Se2Sn in P63/mmc, no. 194
functional: r2SCAN+rVV10
V/N: 25.0 Å^3/atom
measured: Se2Sn (P-3m1): volume = 25.73 Å³/atom (diffraction)

CN2NbZr2 in Cm, no. 8, Cm site ordering, fraction of unlike pairs = 56%
functional: r2SCAN
V/N: 12.8 Å^3/atom

As2Ga3Sb in P3m1, no. 156
functional: PBE
V/N: 25.9 Å^3/atom

RuIr3Ni2Si3 in P3m1, -3% uniaxial strain along [0001]
functional: r2SCAN
V/N: 14.1 Å^3/atom

CuOScTe in Pmm2, no. 25
functional: PBE
V/N: 18.6 Å^3/atom

LiMn2NaO4 in P2/m, no. 10
functional: PBE
V/N: 10.5 Å^3/atom

AsB3In3Sb5 in P3m1, no. 156
functional: PBE
V/N: 24.1 Å^3/atom

AsGa6P5 in P-4m2, no. 115, ε_[100] = -1%, uniaxial
functional: PBEsol
V/N: 20.4 Å^3/atom

SSeW in P-6m2, no. 187
functional: PBE+D3(BJ)
V/N: 18.5 Å^3/atom

GeS2Sn in P4/nmm, no. 129
functional: rev-vdW-DF2
V/N: 23.5 Å^3/atom

AlZr in P4/mmm, no. 123
functional: PET-MAD-S 1.6 (machine-learned potential)
V/N: 19.2 Å^3/atom

AlGaP2 in P-4m2
functional: GFN1-xTB (tight binding)
V/N: 21.9 Å^3/atom

RuPtGeSi in P21
functional: PBEsol
V/N: 14.9 Å^3/atom

AlCu2GaO4 in P-3m1, no. 164
functional: PBE
V/N: 10.8 Å^3/atom

CuPt in P-6m2, no. 187
functional: PW91
V/N: 14.1 Å^3/atom

HfNb2CN2 in P3m1, -1% biaxial strain in the (11-20) plane
functional: PET-OMat-S (machine-learned potential)
V/N: 11.3 Å^3/atom

Cu2ScTi in P4/mmm, no. 123, -3.6% equibiaxial strain in (001)
functional: PBEsol
V/N: 14.9 Å^3/atom

rock-salt NSc in Fm-3m, no. 225, ε_[001] = +1.5%, uniaxial
functional: WC
V/N: 11.3 Å^3/atom
measured: unstrained NSc (Fm-3m): volume = 11.46 Å³/atom (diffraction)

AgK2S4Ta in Fddd, no. 70
functional: PET-MAD-S 1.6 (machine-learned potential)
V/N: 27.9 Å^3/atom
measured: volume = 27.69 Å³/atom (diffraction)

HfPtSe4 in C2/m, no. 12, -1% equibiaxial strain in (100)
functional: r2SCAN+rVV10
V/N: 23.6 Å^3/atom

CdInO4Sc in R3m, no. 160
functional: PBE
V/N: 14.1 Å^3/atom

rosiaite-type CaO6Sb2
functional: r2SCAN
V/N: 13.4 Å^3/atom
measured: volume = 13.27 Å³/atom (294 K, diffraction)

Ge3Si2 in R3m, +1.5% biaxial strain in the (100) plane
functional: GFN1-xTB (tight binding)
V/N: 23.8 Å^3/atom

SiGeO4 in P63mc
functional: SevenNet-0+D3(BJ) (machine-learned potential)
V/N: 19.0 Å^3/atom

SnSSe in Cm, -2.4% biaxial strain in the (100) plane
functional: PBE+D3(BJ)
V/N: 23.5 Å^3/atom

Ru3Si3VZr2 in Amm2, no. 38, ε_[001] = +1.5%, uniaxial
functional: SevenNet-0 (machine-learned potential)
V/N: 15.4 Å^3/atom

CdMgS2 in P3m1, no. 156
functional: r2SCAN
V/N: 24.0 Å^3/atom

Au2Pb in Fd-3m, +1% biaxial strain in the (001) plane
functional: EAM (force field)
V/N: 21.2 Å^3/atom
measured: unstrained Au2Pb (Fd-3m): volume = 20.75 Å³/atom (diffraction)

CdLi2S4Si in I-4, no. 82, ε_[001] = -1%, uniaxial
functional: PBE+D3(BJ)
V/N: 20.1 Å^3/atom

β-Si3N4 in P63/m, -1.6% biaxial strain in the (10-10) plane
functional: PBEsol
V/N: 10.3 Å^3/atom
measured: unstrained Si3N4 (P63/m): volume = 10.39 Å³/atom (200 K, diffraction)

NiPdPt2Si4 in Pm, no. 6, at p = 15 GPa
functional: PBE
V/N: 13.5 Å^3/atom

LuBiAl2O6 in P4/mmm, at 6 GPa
functional: PET-OMat-S (machine-learned potential)
V/N: 10.1 Å^3/atom